formula  space group  case  functional  remark  result  experiment
SnPt2Se6 (tin platinum selenide)  C2/m  -  rev-vdW-DF2  -  computed smallest direct gap 0.842 eV  -
Y3GaAl3P7  R3m  -  r²SCAN  -  volume 24.6 Å³ per atom  -
CdSnSeTe  P63mc  -  LDA  doubtful: it includes the strain energy of another functional's geometry  formation energy -0.22 eV per atom  -
Mo2Sr2NO5  P4/mmm  -  PBEsol  -  lowest optical phonon at the zone centre (negative if imaginary) 84.11 cm⁻¹  -
Ti-Co-Ag-In compound Ti4Co2AgIn4  P2/m  under biaxial strain of -2.4% in the (001) plane  SevenNet-l3i5 (machine-learned potential)  -  volume 17.6 Å³ per atom  -
Ca-Ag-Ga compound Ca3Ag2Ga  P4/mmm  -  revTPSS  -  density of states within about 0.2 eV of the Fermi level 0.609 states/eV per atom  -
Na3CrH6 (sodium chromium hydride)  C2/m  under biaxial strain of -0.5% in the (001) plane  HSE06  -  onset of strong absorption (10 per μm) 5.339 eV; reflectance at 589 nm 7.958 %; refractive index at 589 nm 1.786; extinction coefficient at 589 nm 0.000; refractive index at 193 nm 2.027; extinction coefficient at 193 nm 1.252  -
LaLuV2O8  I-4m2  -2.4% biaxial strain in the (100) plane, other dimensions held  r²SCAN  -  mean distance to the nearest neighbour 1.800 Å; shortest distance from La to its first shell of neighbours 2.324 Å; longest distance from La to its first shell of neighbours 2.511 Å  -
CsScMnI6 (cesium scandium manganese iodide)  P312  under biaxial strain of -3% in the (0001) plane  LDA  -  largest spin moment on one atom 4.494 μB  -
Co-Fe-Ni compound Co2Fe2Ni3  Cm  -  PBEsol  -  magnetic moment 1.46 μB per atom  -
Ta-Cu-Au compound TaCu5Au4  C2/m  -  EAM (force field)  -  bulk modulus 130 GPa  -
Ga5InP3Sb3  P3m1  -  r²SCAN  -  density 5.021 g/cm³; mean distance to the nearest neighbour 2.479 Å; lattice constant a 4.141 Å; lattice constant c 20.52 Å; mean distance from the Ga site to its 4 nearest neighbours 2.528 Å  -
Mg4Rh8Al3Si  Pm-3m  -  r²SCAN+rVV10  -  volume 13.5 Å³ per atom  -
KNa2YCl6 (potassium sodium yttrium chloride)  R3  under biaxial strain of +1.5% in the (0001) plane  HSE06  -  computed band gap 6.75 eV  -
Fe-Pt-Ni compound FePt2Ni  P4/mmm  -  r²SCAN-L  -  magnetic moment 1.21 μB per atom  -
InAl7N2P6  Pmm2  -  PBEsol  -  volume 18.0 Å³ per atom  -
In-Y-Al compound InYAl  P-62m  constrained to the InYZn lattice  mBEEF  -  density of states within about 0.2 eV of the Fermi level 0.538 states/eV per atom  -
Al3InAsSb3  Pmm2  -  PBEsol  -  shear modulus (Hill average) 27.74 GPa; Young's modulus (Hill average) 71.12 GPa; Poisson's ratio (Hill average) 0.282; Vickers hardness (empirical estimate) 4.189 GPa; longitudinal speed of sound in a polycrystal 4.465 km/s  -
V-Ga compound VGa  Cmcm  -  PBEsol+DMFT  -  largest lasting moment of a d shell in the paramagnet 0.269 μB; largest instantaneous moment of a d shell 1.945 μB; mass enhancement of the quasiparticles 1.360  -
Ga7PAs4Sb2  R3m  constrained to the In7PAs4Sb2 lattice  PBEsol  -  computed band gap 0.00 eV  -
beta-BeO  -  uniaxially strained by -3% along [100], zero transverse strain  LDA  -  electron effective mass 0.63 electron masses  -
C5FeO5  C2/c  at 3 GPa  rVV10  -  volume 13.0 Å³ per atom  C5FeO5 (C2/c) at ambient pressure: volume = 16.01 Å³/atom (diffraction)
C23H6F10O2S2  P-1  at 2 GPa  LDA  -  electron effective mass 4.95 electron masses  -
Sr2Pd2Ag  C2/c  -  PBEsol  -  bulk modulus 58 GPa  -
CaSnF6 (calcium tin fluoride)  Fm-3m  -  OFR2  -  computed band gap 5.77 eV  -
MnP-type IrSi  Pnma  -  r²SCAN  -  lattice constant a 5.545 Å; lattice constant b 3.269 Å; lattice constant c 6.263 Å; density 12.89 g/cm³; mean distance to the nearest neighbour 2.409 Å; shortest distance from Ir to its first shell of neighbours 2.409 Å  a = 5.558, b = 3.211, c = 6.273 Å (diffraction, on the paper's own axes), density = 13.067 g/cm³ (MnP type, X-ray density)
Au-Al compound AuAl8  I4/mmm  (100) in-plane biaxial strain of +1.5%, no out-of-plane cell relaxation  PBEsol  -  density of states within about 0.2 eV of the Fermi level 0.342 states/eV per atom; energy relative to the unstrained cell 4.637 meV/atom; mean in-plane stress, positive in tension 2.921 GPa  -
CaAl2As2 (calcium aluminum arsenide)  P6_3/mmc  -  r²SCAN  -  elastic constant C33 122.7 GPa; elastic constant C44 41.44 GPa; Poisson's ratio (Hill average) 0.215; longitudinal speed of sound in a polycrystal 5.992 km/s; transverse speed of sound in a polycrystal 3.611 km/s; elastic Debye temperature 416.4 K  -
LiAgCrO4 (lithium silver chromium oxide)  I-4  -  vdW-DF2  -  computed smallest direct gap 1.694 eV  -
Ga2B2P3Sb  R3m  (0001) in-plane biaxial strain of +4.5%, no out-of-plane cell relaxation  HSE06  -  computed band gap 0.87 eV  -
Sc3Ti5C8 (scandium titanium carbide)  R-3m  constrained to the Sc3Ti5N8 lattice  r²SCAN  -  computed band gap 0.00 eV  -
1T-NbTe2  -  [11-20] axis strained uniaxially by -2.4%  r²SCAN+D3(BJ)  -  lattice constant a 3.680 Å; lattice constant c 6.915 Å; density 7.235 g/cm³; mean distance to the nearest neighbour 2.786 Å; shortest distance from Nb to its first shell of neighbours 2.786 Å; longest distance from Nb to its first shell of neighbours 2.800 Å  NbTe2 (P-3m1): a = 3.66 Å (nanostructure); unstrained NbTe2 (hexagonal): density = 7.6 g/cm³ (298 K)